Calculated properties

trigonal Hf3SnGe4 (P3m1, no. 156); DFT-LDA; calculated band gap: 0.0 eV
NbSSe, two-dimensional crystal; MACE-MPA-0 (machine-learned potential); mean in-plane Young's modulus of the sheet: 66.42 N/m
MoW2S3Se3, two-dimensional crystal, uniaxial strain of +3.6% in the sheet plane, transverse to the shortest primitive vector; PET-MAD-S 1.6 (machine-learned potential); energy relative to the unstrained cell: 14.74 meV/atom; uniaxial stress, positive in tension: 4.130 N/m
YSc2Ga2N5 (Imm2); DFT-LDA (remark: without LO-TO splitting); highest zone-center phonon frequency: 683 cm-1
trigonal AgPtRu2 (P3m1, no. 156), -1.5% equibiaxial strain in (0001); PET-MAD-S 1.6 (machine-learned potential); energy relative to the unstrained cell: 10.72 meV/atom; mean in-plane stress, positive in tension: -8.000 GPa
trigonal GaIn2PSb2 (P3m1, no. 156), keeping the In2GaAsSb2 lattice; DFT (PBEsol); mean distance to the nearest neighbour: 2.638 Å; mean distance from the P site to its 4 nearest neighbours: 2.638 Å
hexagonal Al2CO (aluminum monoxycarbide) (P-6m2, no. 187); DFT (PBE); lattice constant a: 3.474 Å; lattice constant c: 4.092 Å; density: 3.184 g/cm³; mean distance to the nearest neighbour: 2.006 Å; vs experiment: Al2CO (wurtzite, P63mc): density 3.09 g/cm³ (X-ray density)
tetragonal VTiO4 (I-4m2, no. 119), +1.5% equibiaxial strain in (110); DFT (PBEsol); volume: 11 Å³/atom
hexagonal SnAl3Co4Sm4 (P6_3mc, no. 186); DFT (PBE); formation energy: -0.3 eV/atom
cubic V4LiNaO8 (F-43m, no. 216); DFT (PBE); volume: 11 Å³/atom
tetragonal V2Sc2GeSi (P4mm, no. 99), under uniaxial strain of -1% in the [100] direction; DFT (PBE); net magnetic moment: 0.1 μB/atom
hexagonal NbScSe2Te2 (P-6m2, no. 187); rev-vdW-DF2; density of states within about 0.2 eV of the Fermi level: 1.006 states/eV per atom
trigonal AlSc2N3 (P-3m1, no. 164), under uniaxial strain of -1% in the [11-20] direction; rVV10; volume: 11 Å³/atom
MgZn3O4 (Amm2), +1% uniaxial strain along [100]; PET-OMAD-S (machine-learned potential); volume: 12 Å³/atom
orthorhombic Al3B5N8 (Pmm2, no. 25), P = 1.5 GPa; r2SCAN meta-GGA; mean electron effective mass: 0.77 m_e
tetragonal Al2CuNi (P4/mmm, no. 123); SevenNet-0 (machine-learned potential) (remark: doubtful: it relaxed to a cell whose proportions differ from the given one's by over 8%); volume: 13 Å³/atom
trigonal AlGaInN3 (P3m1, no. 156), -1.5% equibiaxial strain in (11-20); DFT (PBE); lattice constant a: 3.048 Å; lattice constant c: 7.494 Å; density: 6.901 g/cm³; mean distance to the nearest neighbour: 2.109 Å; shortest distance from In to its first shell of neighbours: 2.277 Å; longest distance from In to its first shell of neighbours: 2.286 Å
RuNiSi4 (P4/mmm); MACE-MPA-0 (machine-learned potential) (remark: doubtful: it relaxed to a cell whose proportions differ from the given one's by over 8%); formation energy: -0.4 eV/atom
CuAu-I ordered InGaAs2 (P-4m2), -0.8% biaxial strain in the (001) plane; r2SCAN meta-GGA; lowest optical phonon at the zone centre (negative if imaginary): 65.84 cm⁻¹
A15 V3Pt (Pm-3n), +1.5% biaxial strain in the (110) plane; DFT (PBE); calculated band gap: 0.0 eV; vs experiment: unstrained V3Pt (A15, Pm-3n): band gap 0 eV (a metal, no gap)
NaCl-type tin monosulfide, +1% equibiaxial strain in (001); DFT (PBE); energy relative to the unstrained cell: 2.004 meV/atom; mean in-plane stress, positive in tension: 1.338 GPa
orthorhombic MoTiP (Pmn2_1, no. 31), +2.4% equibiaxial strain in (001); PET-MAD-S 1.6 (machine-learned potential); volume: 15 Å³/atom
tetragonal AuInP2 (P-4m2, no. 115); DFT (PBE); bulk modulus: 63 GPa
rhombohedral ordered PbS0.75Se0.25 (R-3m, no. 166), -4.5% equibiaxial strain in (0001); r2SCAN meta-GGA; energy relative to the unstrained cell: 30.07 meV/atom; mean in-plane stress, positive in tension: -4.050 GPa
Cd5S2SeTe2 (R3m), +1% biaxial strain in the (0001) plane; DFT (PBEsol); energy relative to the unstrained cell: 1.158 meV/atom; mean in-plane stress, positive in tension: 0.787 GPa
IrCo3GeSi3 (R3), at 2.5 GPa; SevenNet-l3i5 (machine-learned potential); volume: 12 Å³/atom
cubic BaZrO3 (Pm-3m), started as Amm2; SevenNet-0 (machine-learned potential); formation energy: -3.3 eV/atom; vs experiment: formation enthalpy -1780 kJ/mol (298 K, Barin's thermochemical tables)
Ba2AlTaO6 (P4/mmm); SevenNet-l3i5+D3(BJ) (machine-learned potential); lowest optical phonon at the zone centre (negative if imaginary): 97.69 cm⁻¹
rhombohedral LuY3O6 (R3, no. 146); DFT (PBE) (remark: doubtful); hole mass (harmonic mean over directions): 2.235 m_e
VPt2Se6 (C2/m), -4.5% biaxial strain in the (001) plane; PBE+D3(BJ); longest distance from Pt to its first shell of neighbours: 2.529 Å; strain normal to the (001) plane: 6.282 %
LiTaO3 (R3), R3 order with 61% unlike pairs; MACE-MPA-0 (machine-learned potential); energy relative to the R3c order: 134.3 meV/atom
trigonal ordered Ta0.5Nb0.5N (P-3m1, no. 164), P-3m1 ordering, 12% unlike pairs; PET-MAD-S 1.6 (machine-learned potential); formation energy: -1.3 eV/atom